DFT results

Compound & Space group & System & Method & Volume [Å³ per atom] & experiment \\
\hline
CSc2 & P-3m1 & - & r²SCAN+rVV10 & 18 & - \\
grumiplucite (Bi2HgS4) & - & - & r²SCAN+rVV10 & 25 & volume = 25.32 Å³/atom (diffraction) \\
Pt5InGe & P4/mmm & - & r²SCAN & 16 & - \\
Cu6NbTaTe8 & P-4m2 & - & r²SCAN & 26 & - \\
Al3La9N2 & P4/mmm & - & r²SCAN & 28 & - \\
Ag2GeS3TeZn & P1 & - & r²SCAN+rVV10 & 23 & - \\
C3MoTa2 & Immm & - & r²SCAN & 11 & - \\
12R-I2Pb & R-3m & - & r²SCAN+rVV10 & 43 & volume = 41.84 Å³/atom (diffraction) \\
AgAs3Sn2 & Imm2 & NSP calculation & r²SCAN+rVV10 & 27 & - \\
delafossite CuAlO2 & R-3m & - & HSE06 & 10 & volume = 10.04 Å³/atom (diffraction) \\
FeCo6Al3 & P21/m & - & r²SCAN & 11 & - \\
BCa4Ge7O28Zr4 & P1 & - & r²SCAN & 13 & - \\
CuTaF6 & R-3 & - & r²SCAN+rVV10 & 13 & - \\
GaLa2N3 & C2/c & - & r²SCAN & 16 & - \\
Ba8Zr7TaO24 & Pm-3m & - & r²SCAN0 & 14 & - \\
In2Na2S6Si & Cc & - & r²SCAN & 25 & volume = 24.43 Å³/atom (293 K, diffraction) \\
Rb2Cu2ZrS4 & C2/m & - & r²SCAN+rVV10 & 22 & - \\
Ga2IrRe & Fm-3m & - & r²SCAN & 14 & - \\
SiTe3 & P2_1/c & - & r²SCAN & 41 & - \\
AuBiCl6 & P-1 & - & r²SCAN+rVV10 & 26 & volume = 27.10 Å³/atom (diffraction) \\
FeRh2Cd & P4/mmm & - & r²SCAN & 15 & - \\
ZrGe & Pnma & - & r²SCAN & 19 & - \\
PtIn7As8S32 & C2 & - & r²SCAN+rVV10 & 25 & - \\
F4HgNa2 & I4_1/amd & - & r²SCAN+rVV10 & 13 & - \\
InS3Sc & P2_1/m & - & r²SCAN+rVV10 & 22 & - \\
AgCuHgPbTe4 & I-4 & - & r²SCAN+rVV10 & 32 & - \\
Sc4As3S & Cmmm & - & r²SCAN+rVV10 & 20 & - \\
LuTaGe & P4/nmm & - & r²SCAN & 20 & - \\
Dy2MgO6Ti & P2_1/c & - & r²SCAN0 & 11 & - \\
Na2O7P2Zn & P2_1/c & - & r²SCAN & 13 & Na2O7P2Zn (P42/mnm): volume = 12.65 Å³/atom (diffraction) \\
CIn8N7Zr16 & P-3m1 & NSP calculation & r²SCAN & 18 & - \\
CaPbTe2 & R-3m & - & r²SCAN+rVV10 & 33 & - \\